Calculations on GaBNP (space group P3m1) with MACE-MPA-0 (machine-learned potential) yield an average volume per atom of 12.2 A^3/atom. With PBEsol, we obtain for α-magnesium (-2.4% equibiaxial strain in (112̄0)) an average volume per atom of 21.8 A^3/atom. Experiment gives unstrained Mg (P63/mmc) a volume of 23.24 Å³/atom (diffraction). Calculations on Ta5NbN6 (space group R3) (at 12 GPa) with MACE-MPA-0 (machine-learned potential) (remark: doubtful: it relaxed to a cell whose proportions differ from the given one's by over 8%) yield an average volume per atom of 12.1 A^3/atom. With PBE+D3(BJ), we obtain for TiHf₂S₃Se₃ (space group P3m1) (-1.2% equibiaxial strain in (0001)) an average volume per atom of 21.3 A^3/atom. With optB88-vdW, we obtain for SnSi₇ (space group P4̄3m) an average volume per atom of 22.1 A^3/atom. With PBEsol, we obtain for MgZnAl4O8 (space group F-43m) (+1.2% biaxial strain in the (001) plane) an average volume per atom of 9.7 A^3/atom. Calculations on SrHgN (space group P4₂/mmc) with PBE yield an average volume per atom of 22.6 A^3/atom. With PET-OMat-S (machine-learned potential), we obtain for NiCoO₂ (space group P2/m) (remark: doubtful) an average volume per atom of 9.6 A^3/atom. With PBE, we obtain for NiCr₂O₃ (space group P3̄m1) an average volume per atom of 9.9 A^3/atom. Calculations on palladium (space group Fm3̄m) with PW91 yield an average volume per atom of 15.3 A^3/atom. Experimentally, Pd (Fm-3m) has a volume of 14.75 Å³/atom (diffraction). Calculations on SnSiO₄ (space group Pmmm) with PBEsol yield an average volume per atom of 10.1 A^3/atom. With PBEsol, we obtain for Hg8S5Se3 (space group P3m1) (-0.8% uniaxial strain along [0001]) an average volume per atom of 26.7 A^3/atom. With PBE, we obtain for CoRuMo₂Si₂ (space group Pmmm) an average volume per atom of 15.5 A^3/atom. Calculations on thallium monoselenide (space group P6₃/mmc) (optimized from the NiAs prototype) with PBE yield an average volume per atom of 28.2 A^3/atom. In experiments on TlSe (I4/mcm), the volume is 28.02 Å³/atom (diffraction). Calculations on WMoS3Se (space group Cm) (-0.75% biaxial strain in the (100) plane) with SevenNet-0+D3(BJ) (machine-learned potential) yield an average volume per atom of 17.6 A^3/atom. Calculations on Sn₃Sr₄ (space group I4̄3d) with PET-OMat-S (machine-learned potential) yield an average volume per atom of 36.9 A^3/atom. Calculations on gallium-II (space group I4̄3d) with SevenNet-l3i5 (machine-learned potential) yield an average volume per atom of 19.0 A^3/atom. In the lab, Ga (Cmcm) shows a volume of 18.63 Å³/atom (220 K, diffraction). Calculations on MgCuPCl (space group Pmm2) (-0.75% uniaxial strain along [100]) with PBE yield an average volume per atom of 22.7 A^3/atom. Calculations on NbBa₂BiO₆ (space group P4/mmm) with r2SCAN yield an average volume per atom of 15.8 A^3/atom. Calculations on Al₃P₂As (space group P3m1) with PBEsol+D3(BJ) yield an average volume per atom of 20.8 A^3/atom. Calculations on WSnO₅ (space group I4mm) (at 6 GPa) with r2SCAN yield an average volume per atom of 17.6 A^3/atom. With PET-OMat-S (machine-learned potential), we obtain for Ga₅NAs₄ (space group R3m) an average volume per atom of 21.3 A^3/atom. Calculations on Co2PtNiSi4 (space group Pm) (-1% biaxial strain in the (010) plane) with GFN1-xTB (tight binding) (remark: doubtful: it relaxed to a cell whose proportions differ from the given one's by over 8%) yield an average volume per atom of 13.4 A^3/atom. With PBE, we obtain for L12-ordered Fe₃Pt an average volume per atom of 13.0 A^3/atom. In the lab, it shows a volume of 12.97 Å³/atom (diffraction).